Calculated properties

At the GGA-PBEsol level, monoclinic Cs₄ZnCdSb₂H₂ (space group Pm, No. 6) shows a volume of 36 Å³/atom.
According to HSE, Ag2InGaSe4 (space group I-4) has a volume of 29 Å³/atom.
According to GGA-PBEsol, tetragonal Pb₃CdSe₄ (space group I4/mmm, No. 139) (at 4 GPa) has a volume of 25 Å³/atom.
At the rev-vdW-DF2 level, trigonal SrAg₂Te₂ (space group P-3m1, No. 164) shows a volume of 30 Å³/atom.
According to PET-OMat-S (machine-learned potential), monoclinic BeCdHg₄Zn₂Te₈ (space group Cm, No. 8) (at 1 GPa) has a volume of 32 Å³/atom.
At the GGA-PBEsol level, monoclinic ScInCS (space group P2/m, No. 10) (under uniaxial strain of +0.5% in the [001] direction) shows a volume of 16 Å³/atom.
According to MACE-MPA-0 (machine-learned potential), pyrochlore sodium tantalate has a volume of 14 Å³/atom. As measured, NaTaO3 (Pnma) has a volume of 12.54 Å³/atom (diffraction).
According to GGA-PBEsol, trigonal MgCd₄Zn₃S₈ (space group P3m1, No. 156) (under uniaxial strain of +0.8% in the [0001] direction) has a volume of 22 Å³/atom.
At the optPBE-vdW level, trigonal BaIrRhO₆ (space group P312, No. 149) shows a volume of 15 Å³/atom.
At the HISS level, La6Mn2InGaS14 (space group P3) (no spin) shows a volume of 23 Å³/atom.
At the r²SCAN level, tetragonal VTaCoSi₂ (space group I-4m2, No. 119) (remark: doubtful) shows a volume of 15 Å³/atom.
According to LDA+U, H4NiO2F2 (space group C2/m) has a volume of 8 Å³/atom.
According to r2SCAN+D4, triclinic C₅H₃ClN₂O₂ (space group P1, No. 1) (at 4 GPa) has a volume of 10 Å³/atom. In the lab, C5H3ClN2O2 (P1) at ambient pressure shows a volume of 11.50 Å³/atom (100 K, diffraction).
According to GGA-PBEsol, post-perovskite Fe2O3 (space group Cmcm) (+2.4% biaxial strain in the (010) plane) (remark: doubtful) has a volume of 9 Å³/atom. In the lab, unstrained Fe2O3 (R-3c) shows a volume of 10.06 Å³/atom (diffraction).
At the r²SCAN level, monoclinic MgCdAgInS₄ (space group Cm, No. 8) shows a volume of 24 Å³/atom.
At the r²SCAN level, monoclinic BaSiP₂O₈ (space group C2/m, No. 12) shows a volume of 12 Å³/atom.
At the r²SCAN level, monoclinic PtCo₂CuRuAl₅ (space group Cm, No. 8) (under uniaxial strain of -3% in the [010] direction) shows a volume of 14 Å³/atom.
At the r²SCAN level, Cs2YbBrCl3 (space group C2/m) shows a volume of 37 Å³/atom.
According to LDA, B2 HfIr (space group Pm-3m, No. 221) has a volume of 17 Å³/atom.
According to HSE, Zr2Co3Ni (space group R-3m) has a volume of 13 Å³/atom.
According to rVV10, C2N2Te3 (space group Pnma) (+2.4% biaxial strain in the (100) plane) has a volume of 26 Å³/atom.
According to r2SCAN+D3(BJ), monoclinic Pt₅PdS₁₂ (space group C2/m, No. 12) (under uniaxial strain of +1.6% in the [100] direction) has a volume of 19 Å³/atom.
At the GGA-PBEsol level, chalcopyrite zinc tin phosphide (space group I-42d, No. 122) (under biaxial strain of -1% in the (001) plane) shows a volume of 22 Å³/atom.
At the HSE level, rhombohedral RbFeF₆ (space group R-3m, No. 166) shows a volume of 16 Å³/atom.